DFT results

At the revTPSS level, Sc2FeAl4Ga2 (I4/mmm) shows a density of states within about 0.2 eV of the Fermi level of 0.504 states/eV per atom.

At the HSE06 level, Al2Fe5V (R-3m) (remark: doubtful: the run may have ended in a false, metastable or unconverged electronic or spin state) shows a density of states within about 0.2 eV of the Fermi level of 0.534 states/eV per atom, a spin polarisation near the Fermi level of -31.26 % and a largest spin moment on one atom of 3.027 μB.

At the AM05 level, TaIr3 (I4/mmm) shows a density of states within about 0.2 eV of the Fermi level of 0.549 states/eV per atom.

At the TASK level, Al3NiPd2Zr3 (P-62m) (uniaxially strained by -0.5% along [11-20]) shows a density of states within about 0.2 eV of the Fermi level of 0.336 states/eV per atom.

According to PBEsol, HfZrTiRuN4 (P2/m) (+4.5% biaxial strain in the (001) plane, other dimensions held) has a density of states within about 0.2 eV of the Fermi level of 0.809 states/eV per atom, an energy relative to the unstrained cell of 75.20 meV/atom and a mean in-plane stress, positive in tension of 23.28 GPa.

According to LAK, Ba2HfTaO6 (P4/mmm) (-2% biaxial strain in the (110) plane) has a density of states within about 0.2 eV of the Fermi level of 0.237 states/eV per atom.

At the r2SCAN level, NTa (P6_3/mmc) shows a density of states within about 0.2 eV of the Fermi level of 0.155 states/eV per atom.

According to HSE06, In4NAs3 (Pmm2) (-0.75% biaxial strain in the (001) plane) has a density of states within about 0.2 eV of the Fermi level of 0.015 states/eV per atom.

At the GAM level, Nb8Re (I4/mmm) (at 16 GPa) shows a density of states within about 0.2 eV of the Fermi level of 1.061 states/eV per atom.

According to r2SCAN, Pd2PtYb (P4/mmm) ((001)-plane biaxial strain: -1.6%) (remark: doubtful: the average over energy may be far from the value at the Fermi level itself, and can even change the other way) has a density of states within about 0.2 eV of the Fermi level of 4.462 states/eV per atom.

According to SCAN, Fe2PtV3 (P3m1) (remark: doubtful) has a density of states within about 0.2 eV of the Fermi level of 1.041 states/eV per atom, a spin polarisation near the Fermi level of -18.02 % and a largest spin moment on one atom of 2.839 μB.

According to LAK, Ca2InO6W (Fm-3m) (pressurized to 6 GPa) (remark: doubtful: the average over energy may be far from the value at the Fermi level itself, and can even change the other way) has a density of states within about 0.2 eV of the Fermi level of 0.721 states/eV per atom.

According to PBEsol, As2BaMn2 (I4/mmm) has a density of states within about 0.2 eV of the Fermi level of 0.215 states/eV per atom and a largest spin moment on one atom of 3.204 μB. When it is measured, the ordered moment is 3.88 μB (tetragonal ThCr2Si2-type, for Mn, 10 K, neutron powder diffraction).

According to GAM, Co4FeZr (F-43m) has a density of states within about 0.2 eV of the Fermi level of 1.265 states/eV per atom, a spin polarisation near the Fermi level of -63.03 % and a largest spin moment on one atom of 3.054 μB.

According to PBEsol, rhombohedral Bi (sheared by +1.5% between the [1-100] and [11-20] axes) (remark: doubtful: the k-mesh, or the interpolation on it, may be too coarse) has a density of states within about 0.2 eV of the Fermi level of 0.103 states/eV per atom.

According to HSE06, CoSc2Ta (Imm2) ((010)-plane biaxial strain: +2%) has a density of states within about 0.2 eV of the Fermi level of 0.454 states/eV per atom, a mean Fermi velocity of 4.554 10⁵ m/s, an energy relative to the unstrained cell of 11.84 meV/atom and a mean in-plane stress, positive in tension of 4.966 GPa.